marcasite-type ruthenium diphosphide (Pnnm, No. 58), +1.5% biaxial strain in the (100) plane | CHGNet 0.3.0 (machine-learned potential) (remark: doubtful: it relaxed to a cell whose proportions differ from the given one's by over 8%) | volume: 15 Å³ per atom; vs observed: unstrained RuP2 (Pnnm): volume = 14.42 Å³/atom (diffraction)
Fe5P5Sr4 (Cmcm, No. 63) | GGA-PBE | volume: 20 Å³ per atom
ordered ZnSe0.5Te0.5 (P3m1, No. 156) | Stillinger-Weber (force field) | volume: 26 Å³ per atom
β1-AlCu3 | SevenNet-0 (machine-learned potential) | volume: 12 Å³ per atom